{"formula": "zinc chloride", "sg": "#60", "xc": "hybrid DFT (HSE06)", "calculated energy band gap [eV]": 4.24}
{"formula": "Sc2ClF5", "sg": "#38", "xc": "r²SCAN+rVV10", "mass density [g cm⁻³]": 2.50, "cohesive energy (E_coh) [eV/atom]": 5.73}
{"formula": "Na2CaSe2", "sg": "Pbcn", "xc": "r²SCAN+rVV10", "cell volume per atom [Å^3/atom]": 28.1}
{"formula": "Li2IrAuZn2", "sg": "P-3m1", "xc": "DFT (r2SCAN)", "cell volume per atom [Å^3/atom]": 14.0}
{"formula": "NdSn4Sb4", "sg": "#166", "xc": "the learned potential PET-OMat, at its own relaxed structure and not DFT's", "equilibrium volume predicted by a machine-learned interatomic potential [Å^3/atom]": 31.13, "MLFF-predicted E_form after MLFF relaxation [eV/atom]": -0.243, "ML-potential decomposition energy (negative if stable, all structures relaxed with the same potential) [meV/atom]": 30}
{"formula": "cubic perovskite AgNiF3", "sg": "#221", "case": "transition: Néel", "xc": "r²SCAN linear response, Monte Carlo", "antiferromagnetic ordering temperature T_N from linear-response exchange parameters [K]": 320}
{"formula": "Cs2BiCl5", "sg": "#12", "xc": "r²SCAN+rVV10", "net magnetization [Bohr magnetons per atom]": 0.00}
{"formula": "lutetium oxychloride", "sg": "#166", "xc": "r²SCAN+rVV10", "calculated monolayer E_g,dir − E_g [eV]": 0.46, "monolayer ionization potential [eV]": 8.22, "vacuum level difference across the freestanding monolayer [eV]": 0.00, "calculated bulk-to-monolayer band-gap widening [eV]": 0.14, "net magnetic moment per unit area of a freestanding monolayer [μB per nm²]": 0}
{"formula": "NaCaBi", "sg": "#216", "xc": "r²SCAN with spin-orbit coupling", "spin splitting at the top of the valence band with the r2SCAN meta-GGA [meV]": 0.000, "r2SCAN spin splitting at the conduction band minimum [meV]": 0.000, "r²SCAN conduction-band-edge Rashba constant [eV Å]": 0.00, "valley splitting energy at the top of the valence band with the r2SCAN meta-GGA [meV]": 0.000}
{"formula": "Rb3Mn2Sb2F13", "sg": "#12", "xc": "r²SCAN+U", "highest magnetic moment on any atom [μ_B]": 4.23, "μ_0M [T]": 0.00, "E(lowest non-FM order) − E(FM) [meV per magnetic atom]": -19}
{"formula": "BiCu3S3", "sg": "#161", "xc": "DFT (r2SCAN)", "ΔH_f [eV/atom]": -0.28, "lab value": "BiCu3S3 (P212121): formation enthalpy -209.9 kJ/mol (powder, 298 K, EMF with solid electrolyte)"}
{"formula": "Sc2Hf2O7", "sg": "#9", "xc": "DFT (r2SCAN)", "cell volume per atom [Å^3/atom]": 11.7}
{"formula": "Li2SrCa2O4", "sg": "#166", "xc": "DFT (r2SCAN)", "mass density [g cm⁻³]": 3.57, "decomposition energy (negative if stable) [meV/atom]": 39, "cohesive energy (E_coh) [eV/atom]": 4.99}
{"formula": "CsPb2InO6", "sg": "#71", "xc": "r²SCAN+rVV10", "net magnetization [Bohr magnetons per atom]": 0.00}
{"formula": "Li7N2Cl", "sg": "#15", "xc": "DFT (r2SCAN)", "net magnetization [Bohr magnetons per atom]": 0.00}
{"formula": "Li5SmPb2", "sg": "#141", "xc": "DFT (r2SCAN)", "remark": "4f moments left out", "net magnetization [Bohr magnetons per atom]": 0.00}
{"formula": "Sr2PtH2", "sg": "I4/mmm", "xc": "r²SCAN+rVV10", "calculated energy band gap [eV]": 0.39}
{"formula": "CuMgO2", "sg": "#51", "xc": "DFT (r2SCAN)", "mass density [g cm⁻³]": 5.27, "decomposition energy (negative if stable) [meV/atom]": 34, "cohesive energy (E_coh) [eV/atom]": 4.65}
{"formula": "SiO2N", "sg": "#148", "xc": "DFT (r2SCAN)", "net magnetization [Bohr magnetons per atom]": 0.00}
{"formula": "Cs6V2Br5F7", "sg": "#123", "xc": "r²SCAN+U", "remark": "the magnetic order is undecided", "net magnetization [Bohr magnetons per atom]": 0.20}
{"formula": "Ca2ReN3", "sg": "C2/c", "case": "no spin", "xc": "DFT-PBE", "calculated direct band gap [eV]": 1.33}
{"formula": "NbS2Cl2", "sg": "#12", "xc": "r²SCAN+D4", "mass density [g cm⁻³]": 3.44, "decomposition energy (negative if stable) [meV/atom]": -56, "lab value": "density 3.45 g/cm³ (monoclinic, X-ray density)"}
{"formula": "Ba3CuO2F4", "sg": "#11", "xc": "r²SCAN+rVV10", "cell volume per atom [Å^3/atom]": 19.0}
{"formula": "TiTcSi", "sg": "#189", "xc": "DFT (r2SCAN)", "mass density [g cm⁻³]": 6.78, "decomposition energy (negative if stable) [meV/atom]": -234, "cohesive energy (E_coh) [eV/atom]": 6.10, "DOS at E_F [per eV per atom]": 0.26}